Computed values

| Formula | Symmetry | System | Theory | Remark | Result | measured |
|---|---|---|---|---|---|---|
| Ga5Al3As6Sb2 | #6 | tellurium atom occupying an antimony lattice site (Te(Sb)) (next to 1 Al and 3 Ga), 1 out of 4 | r2SCAN+D3(BJ)-ATM | - | ΔE_sub 0.54 eV | - |
| HfTi4NbN6 | #6 | neutral nitrogen vacancy (V(N)) (next to 1 Hf and 5 Ti), supercell size: 24 atoms, reference: pure elements | PBEsol | - | E_f 2.81 eV | - |
| DyY3Ni2Ge6 | P6/mmm | - | MACE-MPA-0 (machine-learned potential) | - | cell volume per atom 19.9 Å³ per atom | - |
| Zr2TiZn3 | - | (101) film, about 12 Å thick ({310} on the underlying cubic axes), with Mg for the outermost Zn | r2SCAN | doubtful: the cells may be in different spin or electronic states, so their differences needn't come from the stated change | work function 3.34 eV | - |
| Ca3Zn2Ga9 | #12 | mercury atom occupying a gallium lattice site (Hg(Ga)) (12-fold site), 1 out of 18 | PBEsol | - | ΔE_sub -0.02 eV | - |
| TiMnIrGe | #216 | - | PBEsol+DMFT | - | maximum dynamically screened moment of a d shell in the paramagnetic state 0.124 μB; largest instantaneous d-shell magnetic moment 1.766 μB | - |
| Ti4CO(110) surface | #109 | 7.4 Å thick layer | PBEsol | - | γ_surf 2.89 J m-2 | - |
| Rb3NbS2Te2 | #42 | - | LDA | - | formation enthalpy -1.04 eV/atom | - |
| MgPt5Ga | #123 | - | v2-sregTM | - | average DOS within approximately ±0.4 eV of the Fermi level 0.737 states/eV per atom | - |
| ThNF | R-3m | (10-10) surface, 6.9 Å film | r2SCAN | - | calculated band-gap energy 1.78 eV | bulk ThNF (R-3m): band gap 3.0 eV (approximate experimental value) |
| Zr5Ga3 | #140 | - | PBEsol | - | compression modulus 118 GPa | - |
| Cu4O3 | #141 | - | PBEsol | - | average DOS within approximately ±0.4 eV of the Fermi level 0.444 states/eV per atom; electron spin polarization in an energy window around EF 3.57 %; largest local magnetic moment (spin contribution) 0.260 μB | ordered moment 0.46 μB (single crystal, for Cu, single-crystal neutron diffraction) |
| HfZr2TiS8 | - | 2D sheet | HSE12 | - | ionisation energy 7.12 eV | - |
| RbPS3 | #71 | neutral phosphorus vacancy (V(P)), supercell size: 40 atoms, reference: pure elements | PBEsol | - | E_f 1.97 eV | - |
| Mo2SSe3 | #26 | 2D sheet, 1 monolayer | r2SCAN | doubtful | electron affinity 4.11 eV | - |
| BaCoGa6 | #123 | - | PBEsol+DMFT | - | maximum dynamically screened moment of a d shell in the paramagnetic state 0.278 μB; largest instantaneous d-shell magnetic moment 1.377 μB | - |
| BaIr4Ge6 | #121 | - | HSE12 | - | average DOS within approximately ±0.4 eV of the Fermi level 0.155 states/eV per atom | - |
| InBiS2(100) surface | #11 | 12.5 Å thick layer | r2SCAN+SOC | doubtful: it includes the strain energy of another functional's geometry | γ_surf 0.26 J m-2 | - |
| CaIn2(11-20) surface | #194 | 4.9 Å thick layer | r2SCAN | - | average DOS within approximately ±0.2 eV of the Fermi level 0.637 states/eV per atom | - |
| Ba3Zn2P4(010) surface | #12 | 8.6 Å thick layer | r2SCAN | - | ionisation energy 2.76 eV | - |
| Zr6MoAg(100) surface | #12 | 9.3 Å thick layer | BEEF-vdW | - | calculated band-gap energy 0.00 eV | - |
| Ti4CrC2N3 | #160 | sulfur atom occupying a nitrogen lattice site (S(N)) (site 1 of 3), 1 out of 12 | PBEsol+DMFT | - | maximum dynamically screened moment of a d shell in the paramagnetic state 2.567 μB; largest instantaneous d-shell magnetic moment 2.870 μB | - |
| PdAu4In | - | (100) surface slab, thickness t ≈ 9 Å (ordered-cell indices), Cu substitution at the outermost Au sites | HSE06 | - | calculated band-gap energy 0.00 eV | - |
| Li2MnF5 | C2/c | neutral Li vacancy, 32-atom cell, from the pure elements | HSE06 | - | E_f 5.08 eV | - |
| BaVS3 | C2221 | (110) surface, 5.7 Å film | HSE06 | doubtful: the result may have an error that comes from the set-up or the analysis | ionisation energy 4.84 eV | - |
| SrMg2WN4 | #31 | - | LDA | - | calculated widest gap in the density of states around EF 2.768 eV; calculated occupied-unoccupied gap 2.768 eV | - |
| Sn3S4Se2 | - | 2D sheet | PBEsol | - | electron affinity 5.22 eV | - |
| SrTiF5 | #15 | neutral titanium vacancy (V(Ti)), supercell size: 28 atoms, reference: pure elements | r2SCAN | - | E_f 4.88 eV | - |
| Pd5CuAs | #123 | neutral palladium vacancy (V(Pd)) (11-fold site), 28-site supercell | WC | - | average DOS within approximately ±0.4 eV of the Fermi level 0.596 states/eV per atom | - |
| Mg2Pt | #140 | - | r2SCAN | - | lattice constant a 6.319 angstrom; cell length c 5.640 angstrom | a = 6.334, c = 5.621 Å (cell quoted from ICSD entry 245120) |
| SnGe5N8 | #82 | neutral germanium vacancy (V(Ge)) (site 2 of 2), 28-site supercell | r2SCAN | - | average outward movement of the atoms coordinating the defect site 0.142 angstrom; greatest distance moved by any host atom 0.180 angstrom | - |
| Li3SrNb4O12 | Im-3 | S substituting for O, 1 in 24 | r2SCAN | - | ΔE_sub 4.08 eV | - |